DFT results

* orthorhombic tantalum silicide TaSi (Cmcm): CHGNet 0.3.0 (machine-learned potential) (remark: without LO-TO splitting) highest optical phonon frequency at Γ 343 cm^-1
* AcZn2PN4 (I-42m): HSE06 calculated direct gap Eg,dir 3.098 eV
* tetragonal ZnRh3 intermetallic (I4/mmm): PBEsol (ρλ)_ab 9.465 10⁻¹⁶ Ω m², c-axis resistivity scaling figure of merit (ρ0λ) 14.06 10⁻¹⁶ Ω m²
* tetragonal scandium gallium nitride ScGa5N6 (P-4m2): PET-OMat-S (machine-learned potential) elastic modulus C44 90.72 GPa, Voigt-Reuss-Hill Poisson ratio ν_VRH 0.281, longitudinal acoustic velocity (polycrystalline average) 7.027 km/s, S-wave velocity of the polycrystalline material 3.879 km/s, Debye temperature ΘD from the average sound velocity 558.5 K
* Pt2SSe3 (Cm): rVV10 cell volume per atom 21.2 A^3/atom
* L21 TiRu2Ge, +5.4% shear strain between [110] and [001]: HSE06 strain energy per atom 17.94 meV/atom, σ_shear 7.851 GPa
* Ba2ScAsS5O (I4mm): r²SCAN volumetric mass density 4.339 g/cm^3, average nearest-neighbor distance 2.428 angstrom, cell length a 7.044 angstrom, length of lattice vector c 8.806 angstrom, average distance between O and its 2 nearest neighbours 1.908 angstrom, average distance between S and its 2 nearest neighbours 2.513 angstrom
* tetragonal V3Sn intermetallic (P4/mmm): LDA cell volume per atom 14.4 A^3/atom [experiment: V3Sn (Pm-3n): volume 15.39 Å³/atom (diffraction)]
* TiSTe (P3m1): PBEsol+SOC calculated VBM–CBM gap 0.00 eV
* tetragonal calcium tungstate, +1.5% shear strain between [001] and [110]: DD-r²SCANH calculated VBM–CBM gap 7.02 eV
* tetragonal Hg2SSe (I41/amd), at 2 GPa: r²SCAN cell length a 5.592 angstrom, length of lattice vector c 11.13 angstrom, volumetric mass density 9.779 g/cm^3, average nearest-neighbor distance 2.730 angstrom, mean distance between the mercury site and the 6 closest atoms 2.792 angstrom
* ScPtNiZn (I-4m2): HSE06 heat of formation -0.81 eV per atom
* ZnTe (F-43m): HSE06 calculated VBM–CBM gap 2.22 eV [experiment: band gap 2.26 eV (298 K)]
* trigonal TiPt2Se4Te2 (P-3m1): LDA (VWN) net magnetic moment μ 0.00 μB/atom
* tetragonal titanium tin oxide TiSnO4 (I-4m2): PBEsol+U lowest zone-center optical phonon frequency (negative if imaginary) 156.1 cm^-1, mean electronic dielectric constant ε∞ 4.949, isotropically averaged refractive index n(λ → ∞) 2.224, refractive index difference ne − no -0.032
* trigonal zinc aluminum selenide Zn2Al2Se5 (P-3m1): r²SCAN+D3(BJ) cell volume per atom 22.1 A^3/atom